When Hf3N4 (I-43d) is measured, the volume is 10.75 Å³/atom (diffraction). PBEsol gives Hf3N4 in R-3m a V/N of 11.8 Å³/atom.
HSE06 predicts that BeMg2O3 in Imm2 has a V/N of 10.0 Å³/atom.
r2SCAN gives SnMgPb3Te5 in R3m, #160 a V/N of 32.7 Å³/atom.
PBEsol predicts that ordered HgSn0.5Si0.5As2 in I-4, #82 has a V/N of 25.9 Å³/atom.
PET-OMat-S+D3(BJ) (machine-learned potential) predicts that GaSbSSe3 in P1, #1 has a V/N of 26.7 Å³/atom.
PBEsol predicts that PdPtNi2V2 in Pmm2, #25 has a V/N of 12.6 Å³/atom.
PET-MAD-S 1.6 (machine-learned potential) predicts that Mg2Y2Cu2As3P in Cm has a V/N of 20.2 Å³/atom.
HISS gives Zn2Pd2MgSr in P-3m1, #164 a V/N of 20.7 Å³/atom.
HSE06 predicts that Al2Ga3BAs6 in P3m1, #156 (+0.8% biaxial strain in the (0001) plane) has a V/N of 21.7 Å³/atom.
HSE06 predicts that ordered Ba0.5Sr0.5Au2 in C2/m, #12 has a V/N of 27.4 Å³/atom.
r2SCAN gives PdTa in P4/nmm, #129 (-1.6% uniaxial strain along [100]) a V/N of 16.3 Å³/atom.
PET-OMAD-S (machine-learned potential) predicts that AuSbO4 in C2/c, #15 has a V/N of 16.6 Å³/atom.